Computed values

tetragonal SrAu4ZnIn(100) surface in I-4m2, film thickness 3.5 Å | HSE06 (remark: doubtful) | vacuum work function: 4.77 eV
monoclinic Ba5Bi2O2(110) surface in C2/m, film thickness 10.3 Å | r2SCAN+D3(BJ)-ATM | theoretical smallest direct gap: 0.844 eV
monoclinic In2AlF6 in C2/m | r2SCAN | volume per atom: 13.8 Å^3/atom
CdHg4Te5 in Imm2, (100) surface, 9.2 Å film | HLE16 | theoretical energy band gap: 1.33 eV [experiment: bulk Hg0.8Cd0.2Te (alloy, F-43m): band gap = 0.16 eV (298 K, optical absorption)]
orthorhombic Ba2MgBi2(100) surface in Cmc21, film thickness 9.9 Å | LDA | theoretical energy band gap: 0.42 eV
HfZrTi2S8, nanosheet | TM | ionization energy: 6.22 eV
hexagonal Ta4C2SbAs(11-20) surface in P-6m2, film thickness 8.3 Å | r2SCAN | average nearest-neighbor distance ⟨dNN⟩: 2.287 Å | height difference between the highest and lowest nuclei in the film: 7.735 Å | minimum interatomic distance: 2.092 Å
orthorhombic germanium(II) selenide in Amm2 | r2SCAN+rVV10 | volume per atom: 23.9 Å^3/atom [experiment: GeSe (Pnma): volume = 22.57 Å³/atom (diffraction)]
cubic inverse perovskite Ca3GeO | PBEsol+D3(BJ) | theoretical HOMO-LUMO energy gap ΔEHL: 0.000 eV
V3PO7, slab model of the (11-20) surface, ≈8-Å-thick layer with the outermost V substituted by Ti, indices in the ordered crystal's lattice basis | PBEsol+U | maximum local spin moment: 2.718 μ_B
rock-salt LaTe in Fm-3m | PBEsol | volume per atom: 32.6 Å^3/atom [experiment: volume = 32.91 Å³/atom (diffraction)]
tetragonal La4SnSe3(100) surface in I4/mmm, film thickness 15.4 Å | r2SCAN | average nearest-neighbor distance ⟨dNN⟩: 3.055 Å | height difference between the highest and lowest nuclei in the film: 12.94 Å | minimum interatomic distance: 2.962 Å
trigonal BeCdSSe in P3m1, neutral vacancy on the beryllium sublattice, relative to the pure elements, supercell of 36 atoms | PET-OMat-S (machine-learned potential) | formation energy E_f: 1.61 eV
Co3Si in I4/mmm, (100) surface, 7.1 Å film | HSE06 (remark: doubtful: it includes the strain energy of another functional's geometry) | γ_surf: 0.85 J/m^2
monoclinic HgSn3SbAs(010) surface in P21/m, film thickness 6.1 Å | r2SCAN | vacuum work function: 4.03 eV
HfTe, (11-20) film, about 7 Å thick, with Se for the outermost Te | rev-vdW-DF2 | ionization energy: 3.77 eV